r²SCANh gives orthorhombic TlGaO2 (space group Ima2, No. 46) a calculated bandgap energy of 3.36 eV. r²SCAN+U predicts that tetragonal BaLaFeO4 (space group I4mm, No. 107) has a mass per unit volume of 6.50 g/cm³ and an E_hull (compound itself excluded from the hull) of 27 meV atom⁻¹. r²SCAN+U predicts that tetragonal Bi2VO5 (space group I4mm, No. 107) has a V/N of 14.1 Å³/atom. r2SCAN predicts that V2B3 (space group Cmcm) has a formation energy of -0.85 eV per atom. Experimentally, V2B3 (Cmcm) has a formation enthalpy of -82.5 kcal/mol (298 K). PBE predicts that KFeCr2Te3 (space group P21/m) has a magnetic moment of 0.00 μB/atom. r2SCAN gives NO2 (space group R3m) a magnetic moment of 0.00 μB/atom. r2SCAN gives LiFe2Cr3O8 (space group R-3m) a V/N of 10.0 Å³/atom. HSE06 gives Ra2BiTaO6 (space group Cm) a calculated direct band gap of 3.28 eV, a mass per unit volume of 9.42 g/cm³ and an E_hull (compound itself excluded from the hull) of 24 meV atom⁻¹. r2SCAN gives cubic KRuO3 (space group Fd-3m, No. 227) a mass per unit volume of 4.56 g/cm³, an E_hull (compound itself excluded from the hull) of 14 meV atom⁻¹ and a cohesive energy (E_coh) of 4.51 eV per atom. r2SCAN predicts that Fe3Co2Ga (space group P4/mmm) has a magnetic moment of 1.89 μB/atom. r2SCAN gives MnAl2O4 spinel (space group Fd-3m) an elastic shear modulus of 83 GPa and a Young's modulus of elasticity of 218 GPa. As measured, MnAl2O4 (Fd-3m) has a shear modulus of 88.7 GPa (single crystal, Brillouin scattering). r2SCAN gives orthorhombic SrCdBiSb (space group Pnma, No. 62) a magnetic moment of 0.00 μB/atom. PBE predicts that perovskite YTiO3 has a V/N of 11.7 Å³/atom. Experimentally, it has a volume of 11.47 Å³/atom (127 K, diffraction). r²SCAN+U predicts that rhombohedral Mn2CrNbO6 (space group R3, No. 146) has a magnetic moment of 0.00 μB/atom. LDA predicts that rhombohedral KNi2S3 (space group R-3m, No. 166) (compare: mixture) has a DFT-LDA atomic volume of 18.86 Å³/atom and a LDA-calculated formation enthalpy ΔHf at 0 K of -0.700 eV per atom. r²SCAN+rVV10 predicts that trigonal Zr2BCl2 (space group P-3m1, No. 164) has a formation energy of -1.66 eV per atom. r²SCAN+rVV10 predicts that orthorhombic PdPS (space group Pbcn, No. 60) has a mass per unit volume of 5.18 g/cm³, an E_hull (compound itself excluded from the hull) of -60 meV atom⁻¹ and a cohesive energy (E_coh) of 4.20 eV per atom. In experiments on it, the density is 5.23 g/cm³ (PdPS type, 298 K, X-ray density). r2SCAN predicts that Ba2Pt4Si (space group R3m) has a magnetic moment of 0.00 μB/atom. r2SCAN gives rhombohedral CeMg2Ni8B (space group R-3m, No. 166) a magnetic moment of 0.00 μB/atom. HSE06 predicts that AgLa2O4 (space group I4/mmm) has a formation energy of -2.52 eV per atom. PBE gives orthorhombic NaCa3Ag2As3 (space group Amm2, No. 38) a formation energy of -0.82 eV per atom. HSE06 gives Rb2Ag(CN)2 (space group P-1) a calculated direct band gap of 3.35 eV. PBE predicts that Li4OI2 (space group P4/mmm) has a magnetic moment of 0.00 μB/atom. r2SCAN gives tetragonal GdZrAs (space group I4/mmm, No. 139) a mass per unit volume of 7.91 g/cm³, an E_hull (compound itself excluded from the hull) of 36 meV atom⁻¹, a cohesive energy (E_coh) of 5.32 eV per atom and a Fermi-level density of states of 0.55 per eV per atom. constrained RPA (on PBEsol's bands without spin) gives LiCr2O4 (space group Fd-3m) a Hubbard parameter U of the frontier d bands in the constrained random-phase approximation of 3.6 eV, a constrained-RPA Hund's rule coupling in the frontier d manifold of 0.46 eV and a frontier d-band interaction-to-bandwidth ratio U/W (cRPA) of 1.76. r²SCAN+U predicts that orthorhombic CsV2O5 (space group Ama2, No. 40) has a maximum atomic magnetic moment μ_max of 0.65 μB, a μ0M of 0.00 T and an energy change from FM to the most stable non-FM ordering of -7 meV per magnetic atom. r²SCAN+rVV10 gives orthorhombic RbV2Se4 (space group Pnnm, No. 58) a formation energy of -1.03 eV per atom. r²SCAN+rVV10 gives orthorhombic CuMn2O5(OH) (space group Pmn2_1, No. 31) a formation energy of -1.54 eV per atom. r2SCAN predicts that cubic MnCu2Be (space group Fm-3m, No. 225) has a mass per unit volume of 6.92 g/cm³, a cohesive energy (E_coh) of 3.70 eV per atom and a Fermi-level density of states of 0.421 per eV per atom. r²SCAN+U gives LiMnF3 (space group R3c) a calculated bandgap energy of 4.50 eV. r2SCAN predicts that orthorhombic Ca2Au4CdSn (space group Amm2, No. 38) has a formation energy of -0.60 eV per atom. rev-vdW-DF2 gives KAu (space group Fm-3m) a magnetic moment of 0.00 μB/atom.